Calculated properties

Cu₁₂S₁₂Si₅Te₁₂TiZn₆ in C2, monoclinic; r²SCANh; theoretical energy gap: 1.49 eV
tantalum oxide (Ta₂O₅) in I4/mmm, tetragonal; r²SCAN+rVV10; theoretical energy gap: 3.59 eV; vs measured: Ta2O5 (phase not stated): band gap = 4.2 eV (300 K)
Al2GeSe in R-3m; DFT-r2SCAN; theoretical energy gap: 0.00 eV
europium holmium tantalum oxide (Eu₂HoTaO₆) in P2₁/c, monoclinic; DFT-HSE06 (remark: 4f levels left out); theoretical energy gap: 2.06 eV
CaZn2Sb2 in P-3m1; HSEsol; theoretical energy gap: 0.45 eV; vs measured: band gap = 0.26 eV (polycrystal, thermal gap from the Seebeck maximum)
La₂Mg₃O₁₂Si₃ in I4₁/acd, tetragonal; DFT-HSE06; theoretical energy gap: 5.47 eV
lithium cobalt oxide (Li₂Co₃O₆) in P3̄m1, trigonal; r²SCAN+U+rVV10; theoretical energy gap: 1.22 eV
vanadium molybdenum oxide (V₂Mo₂O₁₁) in P2₁/c, monoclinic; DFT-r2SCAN; theoretical energy gap: 1.43 eV
C₄NZr₅ in R3̄m, rhombohedral; DFT-r2SCAN; theoretical energy gap: 0.00 eV
cerium bismuth oxide (Ce₇BiO₁₆) in Fm3̄m, cubic; DFT-r2SCAN; theoretical energy gap: 0.00 eV
molybdenum oxide (MoO₃) in I4₁/a, tetragonal; DFT-HSE06; theoretical energy gap: 2.65 eV; vs measured: MoO3 (Pnma): band gap = 2.8 eV (powder, diffuse reflectance)
hafnium vanadium oxide (HfV₁₁O₁₈) in P1, triclinic; DFT-r2SCAN; theoretical energy gap: 0.00 eV